{"formula": "AuPt2Zn3", "sg": "No. 123", "xc": "HSE06 hybrid DFT", "bulk elastic modulus [GPa]": 155}
{"formula": "FeAsS", "sg": "P21/c", "case": "at 4.5 GPa", "xc": "PET-OMAD-S (machine-learned potential)", "bulk elastic modulus [GPa]": 169, "measured": "FeAsS (P21/c): bulk modulus 123 GPa (powder, synchrotron X-ray diffraction in a diamond anvil cell to 28.2 GPa)"}
{"formula": "Ti4SnS5Se5", "sg": "P3m1", "xc": "rVV10", "bulk elastic modulus [GPa]": 38}
{"formula": "Cd3Mg2Te6Zn", "sg": "No. 115", "xc": "DFT (PBEsol)", "bulk elastic modulus [GPa]": 41}
{"formula": "Ba4SeTe3", "sg": "Pmmm", "xc": "PET-MAD-S 1.6 (machine-learned potential)", "bulk elastic modulus [GPa]": 32}
{"formula": "GePtSn", "sg": "No. 216", "xc": "DFT-LDA", "bulk elastic modulus [GPa]": 124}
{"formula": "AgAl6CuNi4", "sg": "No. 12", "xc": "DFT (PBEsol)", "bulk elastic modulus [GPa]": 156}
{"formula": "Hf3ScZr2", "sg": "No. 189", "xc": "DFT (PBEsol)", "bulk elastic modulus [GPa]": 99}